* barium strontium zinc fluoride (BaSr3Zn3F14) (P31m, No. 157): r2SCAN formation energy per atom -3.52 eV atom⁻¹
* barium silver gallium germanide (BaAgGaGe2) (I-4m2, No. 119): HSE06 (remark: doubtful: it includes the strain energy of another functional's geometry) formation energy per atom -0.37 eV atom⁻¹
* UBN (Cmcm, No. 63): r2SCAN+SOC (remark: doubtful: it includes the strain energy of another functional's geometry) formation energy per atom -1.19 eV atom⁻¹
* ZrNbN (P4/nmm): optB86b-vdW (remark: doubtful: it includes the strain energy of another functional's geometry) formation energy per atom -1.28 eV atom⁻¹
* CsRhSe2 (P-3m1): rev-vdW-DF2 (remark: doubtful: it includes the strain energy of another functional's geometry) formation energy per atom -0.69 eV atom⁻¹
* Ir-Co-Al compound IrCo2Al4 (Cmmm, No. 65): LDA formation energy per atom -0.68 eV atom⁻¹
* sodium thallium chromium chloride (NaTl2CrCl6) (P-3m1, No. 164): PBEsol formation energy per atom -1.25 eV atom⁻¹
* ScPo (P6_3/mmc, No. 194): LDA formation energy per atom -0.74 eV atom⁻¹
* Ru-Pt compound RuPt5 (P4/mmm, No. 123): SevenNet-l3i5 (machine-learned potential) formation energy per atom -0.02 eV atom⁻¹
* Au-Cu compound Au2Cu (I4/mmm, No. 139): HSE06 (remark: doubtful: it includes the strain energy of another functional's geometry) formation energy per atom -0.06 eV atom⁻¹
* Ca-Mg-Ag-Ga compound CaMgAgGa (F-43m, No. 216): PET-OMAD-S (machine-learned potential) formation energy per atom -0.30 eV atom⁻¹
* Sr2NiMoO6 (Fm-3m): LDA (remark: doubtful: it includes the strain energy of another functional's geometry) formation energy per atom -2.55 eV atom⁻¹; vs experimental value: Sr2NiMoO6 (I4/m): formation enthalpy -2418 kJ/mol (powder, 298.15 K, drop solution calorimetry)
* scandium oxide (Sc6O5) (C2/m, No. 12): r2SCAN formation energy per atom -2.87 eV atom⁻¹
* iridium ruthenium oxide (IrRuO4) (P2_1/c, No. 14): PBEsol formation energy per atom -0.96 eV atom⁻¹
* strontium ruthenium gallium oxide (Sr4RuGaO8) (Cmmm, No. 65): PBEsol (remark: not the ground state) formation energy per atom -2.36 eV atom⁻¹
* tantalum molybdenum silicide (TaMo2Si6) (C2/m, No. 12): BEEF-vdW (remark: doubtful: it includes the strain energy of another functional's geometry) formation energy per atom -0.42 eV atom⁻¹